Calculated properties

When Mo6RuCo (Pm-3) is calculated with PET-OMat-S (machine-learned potential), the softest optical mode frequency at q = 0 (negative if unstable) is 130.9 cm^-1.
When LaTlF4 (P4/mmm) is calculated with PBEsol, the softest optical mode frequency at q = 0 (negative if unstable) is 54.03 cm^-1, the mean κ_lat (T = 300 K) is 1.772 W/m·K, the phonon thermal conductivity perpendicular to the c-axis at room temperature is 2.060 W/m·K, the c-axis phonon thermal conductivity κ_ph at room temperature is 1.198 W/m·K and the orientation-averaged phonon thermal conductivity at room temperature for isotopically pure material is 1.772 W/m·K.
When GaAl2In3Sb6 (C2/m) is calculated with PBEsol, the softest optical mode frequency at q = 0 (negative if unstable) is 40.67 cm^-1.
We ran HSE06 on In3Se2S2 (C2/m) and found that its softest optical mode frequency at q = 0 (negative if unstable) is 57.45 cm^-1.
When HfCuCd (P4/nmm) is calculated with SevenNet-l3i5 (machine-learned potential), the softest optical mode frequency at q = 0 (negative if unstable) is 59.71 cm^-1.
When Al2GaAs3 (P3m1) (+0.8% biaxial strain parallel to (11-20)) is calculated with PBEsol, the softest optical mode frequency at q = 0 (negative if unstable) is 58.34 cm^-1, the mean κ_lat (T = 300 K) is 34.94 W/m·K, the phonon thermal conductivity perpendicular to the c-axis at room temperature is 38.59 W/m·K, the c-axis phonon thermal conductivity κ_ph at room temperature is 27.63 W/m·K and the orientation-averaged phonon thermal conductivity at room temperature for isotopically pure material is 35.23 W/m·K.
We ran r²SCAN on PbCd2S2Se (P1) (constrained to the Cd2HgS2Se lattice) and found that its softest optical mode frequency at q = 0 (negative if unstable) is 21.65 cm^-1.
When L12 Cu3Pt (+2.4% biaxial strain parallel to (001)) is calculated with MEAM (force field), the softest optical mode frequency at q = 0 (negative if unstable) is 96.45 cm^-1.
When strontium monoaluminate (Pnma) (under 10 GPa pressure) is calculated with r²SCAN, the softest optical mode frequency at q = 0 (negative if unstable) is 114.5 cm^-1, the orientationally averaged electronic relative permittivity ε_r,∞ is 3.396 and the orientationally averaged refractive index in the long-wavelength limit is 1.843. In the lab, SrAl2O4 (P21) at ambient pressure shows a refractive index of 1.663 (at 589 nm, greatest principal value).
When gold monocyanide (R3m) is calculated with r²SCAN+D3(BJ), the softest optical mode frequency at q = 0 (negative if unstable) is 237.2 cm^-1.
When AgNaSe (Cmme) is calculated with MACE-MPA-0 (machine-learned potential) (remark: doubtful: it relaxed to a cell whose proportions differ from the given one's by over 8%), the softest optical mode frequency at q = 0 (negative if unstable) is 44.38 cm^-1.
When GaNiTi (P-62m) (under biaxial strain of +1% in the (10-10) plane, other dimensions fixed) is calculated with MACE-MPA-0 (machine-learned potential), the softest optical mode frequency at q = 0 (negative if unstable) is 111.9 cm^-1.
We ran PBEsol on alpha-trigermanium tetranitride (+3.6% biaxial strain parallel to (11-20)) and found that its softest optical mode frequency at q = 0 (negative if unstable) is 115.6 cm^-1, its orientationally averaged electronic relative permittivity ε_r,∞ is 5.508 and its orientationally averaged refractive index in the long-wavelength limit is 2.347. Measurements on unstrained Ge3N4 (Fd-3m) find a refractive index of 2.4 (Brillouin scattering combined with laser ultrasonics).
When sulfurous oxychloride (P21/m) is calculated with r²SCAN+D3(BJ), the softest optical mode frequency at q = 0 (negative if unstable) is 39.81 cm^-1.
We ran PBEsol on WTa2SiC4 (P3m1) (-1.6% biaxial strain parallel to (0001)) and found that its softest optical mode frequency at q = 0 (negative if unstable) is 50.27 cm^-1.
When monoclinic yttrium sesquioxide (C2/m) (shear strain of +3.38% between the [100] and [010] directions) is calculated with r²SCAN, the softest optical mode frequency at q = 0 (negative if unstable) is 91.23 cm^-1, the orientationally averaged electronic relative permittivity ε_r,∞ is 4.038 and the orientationally averaged refractive index in the long-wavelength limit is 2.010. Experiment gives unstrained Y2O3 (B-type, C2/m) a refractive index of 1.97 (at 589 nm, only one index listed). Experiment gives unstrained Y2O3 (Ia-3) an electronic permittivity of 3.64.
We ran PBEsol on AlTa2C MAX phase (-1.2% biaxial strain parallel to (10-10)) and found that its softest optical mode frequency at q = 0 (negative if unstable) is 66.93 cm^-1.
When SnCaSr2Te2Se2 (P2/m) is calculated with r²SCAN, the softest optical mode frequency at q = 0 (negative if unstable) is -44.02 cm^-1, the orientationally averaged electronic relative permittivity ε_r,∞ is 6.882 and the orientationally averaged refractive index in the long-wavelength limit is 2.623.
We ran r²SCAN on BiScKCsSe4 (P2/m) and found that its softest optical mode frequency at q = 0 (negative if unstable) is 44.40 cm^-1, its orientationally averaged electronic relative permittivity ε_r,∞ is 6.897 and its orientationally averaged refractive index in the long-wavelength limit is 2.626.
We ran r²SCAN+D3(BJ) on AlOCl (Pmmn) and found that its softest optical mode frequency at q = 0 (negative if unstable) is 132.0 cm^-1, its mean κ_lat (T = 300 K) is 21.61 W/m·K and its orientation-averaged phonon thermal conductivity at room temperature for isotopically pure material is 22.31 W/m·K.
When MgHg5Se2Te4 (P3m1) is calculated with MACE-MPA-0 (machine-learned potential), the softest optical mode frequency at q = 0 (negative if unstable) is 15.48 cm^-1.
We ran r²SCAN on AlMoNbTi3 (I4/mmm) and found that its softest optical mode frequency at q = 0 (negative if unstable) is 40.24 cm^-1.
When Zr2InN (P63/mmc) (+0.75% biaxial strain in the (0001) plane) is calculated with PET-OMat-S (machine-learned potential), the softest optical mode frequency at q = 0 (negative if unstable) is 58.99 cm^-1.
When CuTi3 (Immm) is calculated with EAM (force field), the softest optical mode frequency at q = 0 (negative if unstable) is 62.28 cm^-1.